Calculated properties

Within r²SCAN, Sr3B6O11F2 (P21) is found to have a density of 3.71 g/cm³, an energy above competing phases of -5 meV/atom and a cohesive energy of 6.49 eV/atom.

Within r²SCAN, MgH2 (Pbca) is found to have an electronic permittivity by r2SCAN of 4.20.

γ-Sr2GeSe4 was studied in r2SCAN+rVV10, where its binding energy of a hydrogen-like donor equals 64.5 meV, its orbital radius of a hydrogen-like donor equals 10.5 Å and its static permittivity that screens a point charge equals 11.0.

Nb4PtSr23O32 (Pm) was studied in r²SCAN, where its volume equals 17.3 Å³ per atom.

Within r²SCAN, MgCa3Te4 (Cmmm) is found to have a volume of 31.0 Å³ per atom.

Within BEEF-vdW, on RPBE's structures, the (100) surface of NbRh (Pmma) (slab: large) is found to have an adsorption energy of H by BEEF-vdW of -0.68 eV.

Within r²SCAN, the (10-11) surface plane of AlB2-type TaB2 (P6/mmm) is found to have an adsorption energy of O by r2SCAN of -1.495 eV.

Within PBEsol, Co4CaCsP4 (P4/mmm) is found to have a volume of 16.8 Å³ per atom.

The (10-11) surface of Zr2ZnAl3 (R-3m) was studied in RPBE (remark: on the Zr side of (10−11), with the saddle 1.43 eV below the gas), where its barrier to splitting gaseous CO2 in RPBE equals 0.00 eV.

Within r2SCAN+rVV10, CuTb32Po31 (Pm-3m) is found to have a formation energy of -1.16 eV per atom.

Within r2SCANh, Lu3SbO7 (Cmcm) is found to have a formation energy of -3.22 eV per atom.

Within r2SCAN+rVV10, Ni3Ba2 (P-3m1) (remark: the magnetic order is undecided) is found to have a net magnetic moment of 0.09 μB per atom.

Within r²SCAN, a dilute solid solution of hafnium in A15 Nb3Ge is found to have a heat of solution of Hf on Ge's site of -0.57 eV, a heat of solution of Hf on Ge's site at saturation of -0.02 eV and a change of volume by one atom of Hf on Ge's site of 6.6 Å³.

Within r²SCAN, Al7Ni3 (Im-3m) is found to have a net magnetic moment of 0.00 μB per atom.

A Sr dopant on an Y site in orthorhombic YF3 was studied in r2SCAN, against HSE06's band edges, where its defect's acceptor level, above the valence-band top equals 2.11 eV, its defect's deepest level, from the nearer band edge equals 2.11 eV, its peak of the defect's emission equals 6.31 eV and its defect's classical barrier to capture equals 5.44 eV.

BeLi2SiO4 (C222_1) was studied in r²SCAN, where its net magnetic moment equals 0.00 μB per atom.

AlLiGeS4 (I-4) was studied in r2SCAN+rVV10, where its volume equals 21.0 Å³ per atom.

Within r2SCAN+rVV10, Y6CN2 (C2/m) is found to have a barrier to sliding of 3.63 meV/Å² and a barrier to sliding, at the harder gap if there are two of 3.63 meV/Å².

Within an optimally tuned hybrid (PBE-based, with a spin-orbit correction), wolframite-type ScNbO4 (P2/c) is found to have a calculated excess of the least direct gap over the band gap, by the optimally tuned hybrid of 0.04 eV.

Cd2MgS3 (Cmc2_1) was studied in HSE06, where its complexity factor of the holes in HSE06 equals 1.3, its hole mass in HSE06, in the lightest direction equals 1.46 mₑ, its hole mass in HSE06, in the heaviest direction equals 1.59 mₑ, its least vertical distance from the holes' band to the next, near its edge, in HSE06 equals 0.01 eV, its assured complexity factor of the holes in HSE06 equals 1.3 and its assured density-of-states mass of the holes in HSE06 equals 1.80 mₑ.

Within r2SCAN+rVV10, the (110) surface of NbFeSb (F-43m) (no spin) is found to have a work function of 4.20 eV.

Nd2Hg7 (P-3m1) was studied in r²SCAN, where its density equals 12.75 g/cm³, its energy above competing phases equals 43 meV/atom and its states at Fermi level equals 0.29 per eV per atom.

MgPt4Au (Cmmm) was studied in r²SCAN, where its volume equals 15.6 Å³ per atom.

La5GeSe4 (I4/m) was studied in r²SCAN, where its net magnetic moment equals 0.00 μB per atom.

Bi2GaLa (P6/mmm) was studied in r2SCAN+rVV10, where its formation energy equals -0.69 eV per atom.

Within r2SCAN+U+rVV10, tetragonal SnTiO3 is found to have a bulk modulus of 85 GPa. Experimentally, SnTiO3 (R-3) has a bulk modulus of 23 GPa (synchrotron powder diffraction in a diamond anvil cell to 19 GPa).

Ni3O5H4 (C2/m) was studied in r2SCAN+U (remark: the magnetic order is undecided), where its largest atomic moment equals 1.70 μB, its magnetisation equals 0.00 T and its lead of parallel spins over the best other order equals -31 meV per magnetic atom.

WSrN3 (P2_1/c) was studied in the study of doping limits (r2SCAN+rVV10, against HSE06's band edges), where its p-type doping limit above the valence-band top equals 0.90 eV and its n-type doping limit below the conduction-band bottom equals -0.03 eV.

The (103) surface plane of Pd2SrSi2 (I4/mmm) was studied in r²SCAN, where its surface energy equals 0.91 J/m².

The (210) surface plane of CO2-I was studied in r2SCAN+rVV10, where its surface energy equals 0.15 J/m².

Within r2SCAN+rVV10, the (0001) surface plane of AlSiTe (R-3m) is found to have a semilocal electron affinity of 3.48 eV and a semilocal ionisation energy of 4.61 eV.

rocksalt HfN was studied in r²SCAN, where its shear modulus equals 166 GPa and its Young's modulus equals 416 GPa. Experiment gives it a shear modulus of 202 GPa (cubic) and a Young's modulus of 464 GPa (NaCl type).